{"compound": "hexagonal CeNiAs", "space_group": "P6_3/mmc", "method": "SevenNet-0 (machine-learned potential)", "bulk modulus B [GPa]": 104}
{"compound": "hexagonal AgCN", "space_group": "P6mm", "method": "SevenNet-l3i5+D3(BJ) (machine-learned potential)", "lowest zone-center optical phonon frequency (negative if imaginary) [1/cm]": 126.8}
{"compound": "tetragonal SrMg2InGe", "space_group": "I4mm", "method": "hybrid DFT (HSE06)", "computed band gap [eV]": 0.0}
{"compound": "Ge4RuP4", "space_group": "P1", "system": "+3% biaxial strain in the (001) plane", "method": "PET-MAD-S 1.6 (machine-learned potential)", "elastic strain energy [meV/atom]": 19.06, "⟨σ∥⟩ (tension positive) [GPa]": 5.416}
{"compound": "monoclinic RbTlPdF3Br", "space_group": "Pm", "method": "DFT (r2SCAN)", "highest Γ-point phonon frequency of the simulation cell [1/cm]": 500.3, "excess enthalpy over a mechanical mixture of Amm2 Rb2PdF3Br and Amm2 Tl2PdF3Br [meV/atom]": -0.253}
{"compound": "AuSiAs", "space_group": "R3m", "system": "+1.5% uniaxial strain along [11-20]", "method": "DFT (r2SCAN)", "length of lattice vector a [Å]": 3.654, "lattice constant c [Å]": 17.65, "crystal density [g cm⁻³]": 7.256, "average nearest-neighbor distance ⟨dNN⟩ [Å]": 2.333, "minimum first-shell coordination distance d_min of Au [Å]": 2.313, "maximum first-shell Au–neighbour separation r_max [Å]": 2.488}
{"compound": "monoclinic ordered Sn0.5Ge0.25Si0.25", "space_group": "Cm", "method": "PET-MAD-S 1.6 (machine-learned potential)", "V/N [Å³/atom]": 23}
{"compound": "β-GaS", "space_group": "P63/mmc", "experimental value": "band gap 2.4 eV (approximate)", "method": "MGGAC", "computed band gap [eV]": 2.4}
{"compound": "monoclinic ordered Ag2AuTa0.5Nb0.5Se3.5S0.5", "space_group": "Pm", "method": "DD-RSH-CAM", "computed band gap [eV]": 2.6}
{"compound": "Hf2Mo3Pt", "space_group": "R-3m", "system": "on the lattice of Hf2Ta3Pt", "method": "hybrid DFT (HSE06)", "lowest zone-center optical phonon frequency (negative if imaginary) [1/cm]": 53.27}
{"compound": "monoclinic ordered MgSe0.125S0.125Te0.75", "space_group": "Pm", "method": "SCAN+rVV10", "V/N [Å³/atom]": 31}
{"compound": "orthorhombic Sr2GaSi", "space_group": "Amm2", "method": "DFT (LDA)", "D(E) averaged from about 0.2 eV below to about 0.2 eV above EF [states/eV per atom]": 0.473, "average Fermi velocity [10⁵ m/s]": 2.899}
{"compound": "cubic LiAlC", "space_group": "F-43m", "method": "WC", "reciprocal of the direction-averaged inverse hole effective mass [m_0]": 0.419, "polycrystalline shear modulus in the Voigt-Reuss-Hill approximation [GPa]": 134.2, "Hill-averaged Young's modulus [GPa]": 300.6, "elastic stiffness constant C11 [GPa]": 362.9, "elastic stiffness constant C12 [GPa]": 16.14}
{"compound": "hexagonal Sn", "space_group": "P-62m", "experimental value": "Sn (I41/amd): volume 27.05 Å³/atom (diffraction)", "method": "DFT (PBEsol)", "V/N [Å³/atom]": 26}
{"compound": "hexagonal Nb4B2SnP", "space_group": "P-6m2", "method": "DFT (PBEsol)", "V/N [Å³/atom]": 15}
{"compound": "rhombohedral SrPbCl4", "space_group": "R-3m", "system": "superlattice with 2/2 periodicity", "method": "DFT (PBEsol)", "crystal density [g cm⁻³]": 4.381, "average nearest-neighbor distance ⟨dNN⟩ [Å]": 2.992, "length of lattice vector a [Å]": 4.895, "lattice constant c [Å]": 47.86, "average distance between Sr and its 8 nearest neighbours [Å]": 2.995, "average distance between Pb and its 8 nearest neighbours [Å]": 2.996}